| crystal | symmetry | experiment | method | formation enthalpy [eV per atom] |
|---|---|---|---|---|
| orthorhombic AuTlAs | Cmce | - | r²SCAN+rVV10 | 0.0 |
| monoclinic PbHf(PO₄)₂ | C2/m | - | r²SCAN+rVV10 | -2.7 |
| Cs5GdTe4 | Pmmn | - | DFT (PBE) | -1.2 |
| Sc4Ru7Si2As4 | I4/mmm | - | r2SCAN meta-GGA | -0.9 |
| tetragonal Cs₂SrI₄ | I4/mmm | - | r²SCAN+rVV10 | -1.8 |
| LiMnGaF7 | P-1 | - | r²SCAN+U | -2.9 |
| cubic InNbO₃ | Fd3̄m | - | r2SCAN meta-GGA | -2.3 |
| tetragonal CeOCl | P4/nmm | formation enthalpy -239 kcal/mol (298 K) | r²SCAN+rVV10 | -3.5 |
| orthorhombic LuY₂O₄Br | Cmcm | - | HSE06 hybrid DFT | -3.5 |
| CuGa | Cmcm | - | r²SCAN+rVV10 | 0.0 |
| tetragonal Cs₂AgI₂Cl₄ | I4/mmm | - | r²SCAN+rVV10 | -1.2 |
| orthorhombic MnICl | Pmm2 | - | r²SCAN+U | -1.2 |
| gamma-FeO(OH) | Cmc2₁ | formation enthalpy -549.6 kJ/mol, or -1.424 eV per atom (at 298 K, by acid-solution calorimetry) | r²SCAN+U+rVV10 | -1.5 |
| tetragonal Ba₂CuMoO₆ | I4/mmm | - | HSE06 hybrid DFT | -2.2 |
| 1T-RhTe₂ | P3̄m1 | - | r²SCAN+rVV10 | -0.4 |
| Na2RaSiO4 | I-42m | - | DFT (PBEsol) | -2.5 |